Computed values

Cu1 Ge2 Mn1 Sr1 (space group F222), F222-type ordering by PET-OMat-S (machine-learned potential) (remark: not the ground state) → atomic volume 19.5 Å³/atom
Ca1 Ga1 Ir1 Sn1 (space group Cmc2₁), at 2 gigapascals by HSE12s+SOC → average DOS within approximately ±0.2 eV of the Fermi level 0.383 states/eV per atom
cubic perovskite LiTaO₃ by PBEsol → atomic volume 12.1 Å³/atom; vs expt.: LiTaO3 (R3c): volume 10.57 Å³/atom (293 K, diffraction)
Co4 Ge3 Hf1 (space group I4/mmm) by AM05 → formation enthalpy -0.34 eV/atom
Al2 Cu1 Ir1 (space group Cmme), at 3 gigapascals by optB88-vdW → average DOS within approximately ±0.2 eV of the Fermi level 0.083 states/eV per atom
Cs1 N2 Nb1 (space group Fd-3m) by LDA → atomic volume 21.8 Å³/atom
Cr1 Cu4 (space group P-1) by BEEF-vdW (remark: not the ground state) → net magnetization 0.00 μ_B/atom
Al4 As3 In1 P2 (space group Imm2) by LDA → electron effective mass 0.34 m_e
F6 Mn1 Tc1 (space group Fm-3m), AFM, alternating (001) planes by WC → theoretical band-gap energy 1.22 eV
ordered Ta₀.₅Nb₀.₅W₃ (space group P4/mmm), under biaxial strain of +2% in the (001) plane by PBEsol → energy relative to the unstrained structure 19.01 meV per atom, average of the two in-plane principal stresses (tension taken as positive) 10.33 GPa
ZnGeP2 (space group Aem2) by r2SCAN → formation enthalpy -0.25 eV/atom; vs expt.: ZnGeP2 (I-42d): formation enthalpy -96.7 kJ/mol, or -0.251 eV/atom
MoAu3 (space group Pmmn) by PBEsol → average DOS within approximately ±0.2 eV of the Fermi level 1.014 states/eV per atom, spin polarisation of the electronic states near the Fermi level 48.82 %, maximum spin magnetic moment on a single atom 0.685 Bohr magnetons